Simulation summary

At the HSE06+D3 level, Cu1 S1 Tl1 (space group P4/nmm, No. 129) shows a ΔE<sub>f</sub> of -0.33 eV per atom. In experiments on it, the formation enthalpy is -88.31 kJ/mol (298 K, EMF of cells with a Cu+ solid electrolyte).

At the HSE06+D3 level, B2 La1 N3 (space group P6/mmm, No. 191) shows a ΔE<sub>f</sub> of -1.05 eV per atom.

According to DFT (r2SCAN), Mo3As4 (space group C2/m) has a ΔE<sub>f</sub> of -0.23 eV per atom.

At the DFT (r2SCAN) level, Ac1 Al6 Ba1 H1 (space group Pm, No. 6) shows a ΔE<sub>f</sub> of -0.35 eV per atom.

At the r2SCAN+rVV10 level, Se7 Sn4 Sr3 (space group C2, No. 5) shows a ΔE<sub>f</sub> of -1.26 eV per atom.

According to DFT (r2SCAN), DyCo3B2 (space group P6/mmm) has a ΔE<sub>f</sub> of -0.42 eV per atom.

According to r2SCAN+rVV10, MgInAlO4 (space group P2/m) has a ΔE<sub>f</sub> of -2.74 eV per atom.

At the DFT (r2SCAN) level, Ge3 Nb2 Ti3 (space group P6<sub>3</sub>/mcm, No. 193) shows a ΔE<sub>f</sub> of -0.64 eV per atom.

According to DFT (r2SCAN), Ag1 Na3 S2 (space group Ibam, No. 72) has a ΔE<sub>f</sub> of -1.03 eV per atom.

At the DFT (r2SCAN) level, Au4 Pb1 Th1 (space group F-43m, No. 216) shows a ΔE<sub>f</sub> of -0.35 eV per atom.

According to DFT (r2SCAN), Co1 Sb1 V1 (space group F-43m, No. 216) has a ΔE<sub>f</sub> of -0.18 eV per atom.

According to DFT (r2SCAN), Bi2 Mg1 (space group Cmce, No. 64) (NM calculation) has a ΔE<sub>f</sub> of -0.02 eV per atom.